PBEsol+D3(BJ) run on SiBr4 (I-43m), at 1 GPa finished: computed smallest direct gap = 3.983 eV
rev-vdW-DF2 run on GeAs₄S₇ (P3̄m1) finished: computed smallest direct gap = 0.626 eV
HSE06+D3(BJ) run on SiSe2 (P-3m1) finished: computed smallest direct gap = 1.978 eV, energy relative to the I-42d structure = 50.92 meV/atom
HSE12 run on Tl₂VSCl₅ (I4mm), biaxial ε_∥ = +3%, (001) plane finished: computed smallest direct gap = 2.494 eV
LC-ωPBE run on Au₂HPSe₄ (P1) finished: computed smallest direct gap = 7.197 eV
r2SCAN meta-GGA run on KLi2IrH6 (P-3m1) finished: computed smallest direct gap = 3.256 eV
HSE06 hybrid DFT run on silver hexafluorotitanate (P3̄1m) finished: computed smallest direct gap = 4.465 eV
r²SCAN+D3(BJ) run on ordered AlTe₀.₅Se₀.₅ (P3̄m1) finished: computed smallest direct gap = 1.940 eV
GW (G₀W₀@HSE06) run on In3Ga2P2Sb3 (C2) finished: computed smallest direct gap = 0.984 eV
evGW0@r²SCAN run on germanium carbide (P6₃/mmc), uniaxially strained by -2.4% along [0001] finished: computed smallest direct gap = 0.829 eV
HSE12s run on SnGe₉Si₂ (P4̄m2) finished: computed smallest direct gap = 0.631 eV
DFT-LDA run on Sn2As2Se5 (P-3m1), +4.5% shear strain between [1-100] and [0001] (remark: doubtful: the gap is so narrow that the bands may be crossed or inverted) finished: computed smallest direct gap = 0.389 eV
HSE06+D3(BJ) run on ordered HfPtS₁.₅Se₂.₅ (P3m1), 4 GPa finished: computed smallest direct gap = 1.260 eV
HSEsol run on cubic cerium(IV) oxide finished: computed smallest direct gap = 3.851 eV [measured: smallest direct gap 3.27 eV (cubic fluorite, powder, UV-vis absorption)]
HSE06 hybrid DFT run on ordered LaCd₀.₅Zn₀.₅PO (P4̄m2), with the lattice vectors of La₂CdZnAs₂O₂ finished: computed smallest direct gap = 1.851 eV
vdW-DF2 run on B2 caesium bromide, biaxial ε_∥ = -1.6%, (110) plane finished: computed smallest direct gap = 4.134 eV [measured: unstrained CsBr (Pm-3m): band gap 7.3 eV]